DFT results

Calculations on ZrGeO4 [Pmn21] with HSE06@PBE yield a theoretical minimum direct energy gap of 3.488 eV.
With rev-vdW-DF2, we obtain for C7GeSi6 [R3m, No. 160] an a-axis length of 2.843 Å, a cell length c of 67.00 Å, a crystal density of 3.454 g/cm³ and a mean NN distance of 1.788 Å.
With PBE+D3(BJ), we obtain for MoO8SnTe [P3m1, No. 156] an electron band mass of 0.50 m_0.
With r²SCAN, we obtain for nickel [Fm-3m, No. 225] an atomic volume of 10.5 Å³/atom. In the lab, Ni (Fm-3m) shows a volume of 10.94 Å³/atom (diffraction).